First-principles data

Task: estimate the r2SCAN meta-GGA result for the (210) facet of tetragonal TiSn2O6 in #136 (remark: may be polar).
Answer: surface energy 1.40 J/m2

Q: What does r2SCAN meta-GGA give for LiPt3 in I4/mmm?
A: The mass density is 17.11 g/cc, the decomposition energy ΔEd (compound minus competing phases) is 128 meV atom⁻¹, the E_coh is 5.00 eV per atom and the N(EF) is 1.08 per eV per atom.

Task: estimate the r²SCAN+rVV10 result for type-I clathrate Ba4Au3Ge20.
Answer: G-modulus 31 GPa and Young's modulus of elasticity 82 GPa
Experiment gives Ba4Au3Ge20 (Pm-3n) a Young's modulus of 70 GPa (298 K, resonant ultrasound spectroscopy).

Task: estimate the r²SCAN+rVV10 result for trigonal K5YZr3Se8 in #156 (remark: the magnetic order is undecided).
Answer: net spin moment 0.08 μB/atom

Q: What does r2SCAN meta-GGA give for Mg2GaO2(BO3) in Pbam?
A: The formation energy per atom is -2.70 eV per atom.

Q: What does r²SCAN+rVV10 give for orthorhombic RuVO2F6 in #38?
A: The calculated monolayer Eg,dir − Eg is 0.00 eV, the monolayer ionization potential is 9.39 eV, the vacuum potential step across an isolated monolayer is 0.00 eV, the calculated ΔEg (free-standing 1L − bulk) is 0.04 eV and the net magnetic moment per unit area of a freestanding monolayer is 0 μB per nm².

Task: estimate the r²SCAN+rVV10 result for tetragonal nitrous anhydride (N2O3) in #113.
Answer: mean atomic volume 18.2 A^3/atom
Measurements on N2O3 (P212121) find a volume of 14.18 Å³/atom (diffraction).

Task: estimate the r2SCAN meta-GGA result for orthorhombic TiVGaGeC in #62.
Answer: compression modulus 152 GPa

Q: What does r2SCAN meta-GGA give for orthorhombic ordered Ge0.7Si0.3O2 in #65?
A: The mass density is 5.72 g/cc, the decomposition energy ΔEd (compound minus competing phases) is 57 meV atom⁻¹ and the E_coh is 5.39 eV per atom.

Task: estimate the HSE06 hybrid DFT result for BaMg5Ge3 in Cmcm.
Answer: calculated VBM–CBM gap 0.00 eV

Task: estimate the r2SCAN meta-GGA result for PdCu3N in Pm-3m.
Answer: mass density 9.02 g/cc, decomposition energy ΔEd (compound minus competing phases) 144 meV atom⁻¹ and N(EF) 0.06 per eV per atom

Q: What does r²SCAN+rVV10 give for orthorhombic Sc2CuSi in #38?
A: The average formation energy E_f for a vacancy set is 2.05 eV.